DFT results

## silver iridium sulfide AgIrS₂ in P3̄m1, trigonal, on the lattice of NaIrS2
HISS results
calculated minimum direct band gap: 2.257 eV

## Co4 Nb1 Ta4 W2 Zr1 in Amm2, orthorhombic, -0.75% biaxial strain in the (001) plane
mBEEF results
calculated band-gap energy: 0.00 eV

## ordered Zr₂In₀.₅Al₀.₅ in P6̄m2, hexagonal
r2SCAN+SOC results
electronic DOS in a window of about ±0.2 eV centered on the Fermi energy: 0.943 states/eV per atom

## intermetallic BaIrNiGa in R3m, rhombohedral
GAM results
enthalpy of formation: -0.09 eV/atom

## B2 FeV
rSCAN results
remark: doubtful
atomic volume: 12.6 Å³/atom
measured: volume 12.32 Å³/atom (diffraction)

## Zr3Se2S in R32
WC results
enthalpy of formation: -1.58 eV/atom

## intermetallic TaMo₂Pt in Ama2, orthorhombic
r2SCAN results
electronic DOS in a window of about ±0.2 eV centered on the Fermi energy: 0.989 states/eV per atom

## C2 Si2 V1 W3 in P3m1, trigonal
MS0 results
electronic DOS in a window of about ±0.2 eV centered on the Fermi energy: 0.523 states/eV per atom

## intermetallic LiZrPtIn in F4̄3m, cubic
vdW-DF3-opt2 results
lowest optical phonon frequency at Γ (imaginary shown as negative): 144.8 1/cm

## Bi4As2Se3 in P-3m1
B3LYP results
calculated band-gap energy: 1.12 eV

## cadmium gold silicide Cd₂Au₃Si in R3̄m, rhombohedral
LDA results
K_0: 139 GPa

## magnesium silver indium selenide Mg₂AgInSe₄ in I4̄2m, tetragonal
HSE06 results
enthalpy of formation: -0.98 eV/atom